DFT results

According to r²SCAN, Nb₆GaC₄ (space group P6₃/mmc, hexagonal) has a formation energy of -0.63 eV/atom.

At the r²SCAN+rVV10 level, HgBiSb (space group R3m) shows a formation energy of 0.08 eV/atom.

At the r²SCANh level, lithium magnesium germanate (space group Pmn2₁, orthorhombic) shows a formation energy of -2.37 eV/atom.

At the r²SCAN level, Ti₂Mo₂C₃ (space group C2/m, monoclinic) shows a formation energy of -0.62 eV/atom.

At the r²SCAN level, Sc₂NS (space group P6₃/mmc, hexagonal) shows a formation energy of -2.12 eV/atom.

At the r²SCAN+rVV10 level, Na₃Ag₄Sb₄ (space group Immm, orthorhombic) shows a formation energy of -0.21 eV/atom.

According to r²SCAN, Fe₃Ir₅ (space group Cmmm, orthorhombic) has a formation energy of -0.12 eV/atom.

At the r²SCAN+rVV10 level, DyNi₂In (space group Pmma, orthorhombic) shows a formation energy of -0.50 eV/atom.

According to r²SCAN, Ba₂Pd₃Sb₄ (space group I4/mmm, tetragonal) has a formation energy of -0.85 eV/atom.

According to r²SCAN+rVV10, Zn₄SeS₃ (space group Pmn2₁, orthorhombic) has a formation energy of -0.93 eV/atom.

According to r²SCAN, Sc₅Pt₂Sb (space group I4/mcm, tetragonal) has a formation energy of -1.04 eV/atom.

According to r²SCAN+U, V3O6(AsO4) (space group P-1) has a formation energy of -2.01 eV/atom.

At the r²SCAN level, SrNdSi₄ (space group I-4m2, tetragonal) shows a formation energy of -0.54 eV/atom.

At the r²SCAN+rVV10 level, SrHfGeO5 (space group C2/c) shows a formation energy of -3.07 eV/atom.

At the r²SCAN+rVV10 level, AgZn₂AlSe₄ (space group I-42m, tetragonal) shows a formation energy of -0.76 eV/atom.

According to r²SCAN+U, Y₃MoO₆ (space group R-3, rhombohedral) has a formation energy of -3.47 eV/atom.

At the r²SCAN level, MgV₄Se₈ (space group F-43m, cubic) shows a formation energy of -1.00 eV/atom.

According to HSE06+D3, ZnBeTe2 (space group P-4m2) has a formation energy of -0.47 eV/atom.

According to r²SCAN, ZnBe₃O₄ (space group I-42m, tetragonal) has a formation energy of -2.56 eV/atom.

At the r²SCAN+rVV10 level, Tl6WO12 (space group R-3) shows a formation energy of -1.17 eV/atom.

According to r²SCAN, CrB-type CaSi (space group Cmcm) has a formation energy of -0.61 eV/atom. In experiments on it, the formation enthalpy is -99.21 kJ/mol (powder, 298 K, Knudsen effusion mass spectrometry and microbalance).

According to r²SCAN+rVV10, Y₃BCl₃ (space group I4₁32, cubic) has a formation energy of -1.83 eV/atom.

At the r²SCAN+rVV10 level, CdBeS₂ (space group Pna2₁, orthorhombic) shows a formation energy of -0.99 eV/atom.

At the r²SCAN+rVV10 level, Y₄HgTe₃ (space group Cmmm, orthorhombic) shows a formation energy of -1.35 eV/atom.

At the r²SCAN level, TaCoNi₂ (space group Pmmn, orthorhombic) shows a formation energy of -0.27 eV/atom.

At the revTPSS level, CoIn3 (space group P42/mnm) shows a formation energy of -0.04 eV/atom.

According to r²SCAN, Ti₅GaSb₃ (space group P6₃/mcm, hexagonal) has a formation energy of -0.62 eV/atom.

At the r²SCAN level, Ti3TaN2 (space group Cmcm) shows a formation energy of -1.33 eV/atom.

According to HSE06, CrVO4-type indium(III) phosphate has a formation energy of -2.13 eV/atom.

According to r²SCAN, tetradymite-type Hf2PTe2 (space group R-3m) has a formation energy of -1.18 eV/atom.

According to r²SCAN+U+rVV10, CrVO5 (space group P4/n) has a formation energy of -1.95 eV/atom.

According to HSE06, PbGa4O8 (space group C2/m) has a formation energy of -1.66 eV/atom.